First-principles data

Q: What does r2SCAN+D3(BJ) give for Al2Te2S3 (space group C2/m) (remark: doubtful)?
A: The electron band mass is 0.61 m₀.

Q: What does MACE-MPA-0 (machine-learned potential) give for proustite Ag3AsS3?
A: The mean atomic volume is 22.4 Å³ per atom.
When it is measured, the volume is 20.83 Å³/atom (35 K, diffraction).

Q: What does RPA@r2SCAN give for TiSc2N3 (space group P-3m1)?
A: The formation energy per atom is -1.97 eV atom⁻¹.

Task: estimate the r²SCAN result for Tl2AgSb (space group Amm2) (at 1 GPa).
Answer: mean atomic volume 28.3 Å³ per atom